Computed values

monoclinic AgCo₂Cu₂ in C2/m, No. 12 / RPBE / D(E) averaged from about 0.2 eV below to about 0.2 eV above EF: 0.941 states/eV per atom / degree of spin polarisation around EF: -67.51 % / highest spin magnetic moment among all atomic sites: 1.665 μ_B
monoclinic MnPSe₃ in C2/m, No. 12 / DFT-LDA / D(E) averaged from about 0.2 eV below to about 0.2 eV above EF: 0.364 states/eV per atom / degree of spin polarisation around EF: 44.29 % / highest spin magnetic moment among all atomic sites: 4.425 μ_B; vs expt.: MnPSe3 (R-3): ordered moment 3.6 μB (for Mn, 1.5 K, neutron powder diffraction)